r2SCAN meta-GGA predicts that AlInAg₂S₂Se₂ (C2, no. 5) has a min. optical phonon freq. at Γ (imag. as negative) of 18.28 cm-1.
MACE-MPA-0 (machine-learned potential) predicts that NbSi₂ (niobium disilicide) (Cmcm, no. 63) has an atomic volume of 15 Å³ per atom. Experimentally, NbSi2 (P6222) has a volume of 14.60 Å³/atom (diffraction).
r2SCAN meta-GGA gives Ge₂SnS₂Te (Cm, no. 8) (remark: doubtful: it relaxed to a cell whose proportions differ from the given one's by over 8%) an atomic volume of 25 Å³ per atom.
r2SCAN meta-GGA predicts that NbZrC (P-62m, no. 189) (on the lattice of ZrWC) has an average nearest-neighbour interatomic distance of 2.434 angstrom and a mean distance between the niobium site and the 12 closest atoms of 2.687 angstrom.
r2SCAN meta-GGA gives BiAlO₄ (P3₁21, no. 152) an enthalpy of formation of -1.6 eV atom⁻¹.
r2SCAN meta-GGA gives Hf3TiC4 (I4/mmm) an atomic volume of 12 Å³ per atom.
HSE06 hybrid DFT predicts that Ba4BiAsO8 (Cmmm) (-1.5% uniaxial strain along [100]) has a longest Bi bond length in the first coordination shell of 2.310 angstrom and an average lateral strain of 0.479 %.
HSE12 gives CoIrZrMg (F-43m, no. 216) (+1.5% biaxial strain in the (110) plane) a min. optical phonon freq. at Γ (imag. as negative) of 180.1 cm-1.
HSE06 hybrid DFT predicts that VCo (Pm-3m, no. 221) has an enthalpy of formation of -0.3 eV atom⁻¹.
rVV10 gives VS₂ (vanadium(IV) sulfide) (R-3m, no. 166) (on the lattice of TaS2) an electronic DOS in a window of about ±0.2 eV centered on the Fermi energy of 0.460 states/eV per atom, an average band velocity magnitude at EF of 1.225 10⁵ m/s, a spin polarization around the Fermi energy of 79.47 % and a largest local magnetic moment (spin contribution) of 1.049 Bohr magnetons.
DFT (PBEsol) predicts that RuW₂Ta (F-43m, no. 216) has a bulk modulus B0 of 296 GPa.
rVV10 predicts that Hf3S4Se2 (P3m1) has an elastic tensor component C13 of 11.06 GPa, an elastic tensor component C33 of 42.64 GPa, an elastic tensor component C44 of 10.21 GPa and a Poisson's ratio νH in the Hill approximation of 0.236.
optB88-vdW predicts that Pt₃SnS₈ (C2/m, no. 12) has an atomic volume of 20 Å³ per atom.
DFT (PBEsol) gives SiC (carborundum) (Imm2, no. 44) (at 5 GPa) a computed smallest valence-to-conduction band gap at the same k-point of 1.486 eV. Experiment gives SiC (cubic, F-43m) at ambient pressure a smallest direct gap of 6.0 eV (300 K).
DFT (PBEsol) predicts that AuMoZr₂ (P4/mmm, no. 123) (+2.25% shear strain between [100] and [001]) has an electronic DOS in a window of about ±0.2 eV centered on the Fermi energy of 0.776 states/eV per atom, an average band velocity magnitude at EF of 3.927 10⁵ m/s, an E(ε) − E(0) of 1.033 meV per atom and a shearing stress of 0.860 GPa.
DFT-LDA predicts that Ag₅Ti (P4/mmm, no. 123) (on the lattice of HfAg5) has a net magnetic moment μ of 0.0 μB per atom.
optB88-vdW predicts that RhNiAl2 (Cm) has an atomic volume of 13 Å³ per atom.
r2SCAN meta-GGA predicts that Sr₆S₅Se (C2/m, no. 12) has an enthalpy of formation of -2.5 eV atom⁻¹.
GFN1-xTB (tight binding) predicts that GaAlAs2 (P3m1) (+1% biaxial strain in the (0001) plane) has an atomic volume of 23 Å³ per atom.
PET-OMAD-S (machine-learned potential) predicts that Ga₄N₃P (P-43m, no. 215) has a directionally averaged lattice thermal conductivity κL at room temperature of 48.57 W/m·K and a directionally averaged lattice thermal conductivity at room temperature without isotope scattering of 51.27 W/m·K.
rVV10 predicts that ZnGa2SnO6 (P-3m1) has a G_VRH of 46.70 GPa, a Young's modulus E in the Hill approximation of 119.0 GPa, an elastic tensor component C11 of 246.9 GPa, an elastic tensor component C12 of 101.8 GPa, an elastic tensor component C13 of 58.59 GPa and an elastic tensor component C44 of 38.13 GPa.
MACE-MPA-0 (machine-learned potential) predicts that Ca₂SrBaO₂Se₂ (P3m1, no. 156) (on the lattice of BaSrCa2O2S2) has a min. optical phonon freq. at Γ (imag. as negative) of 49.01 cm-1.
PET-OMAD-S+D3(BJ) (machine-learned potential) predicts that Al₂GaP₃ (P3m1, no. 156) (-0.8% uniaxial strain along [0001]) has an atomic volume of 20 Å³ per atom.
BEEF-vdW predicts that HgCdSeTe (Pm, no. 6) has an atomic volume of 34 Å³ per atom.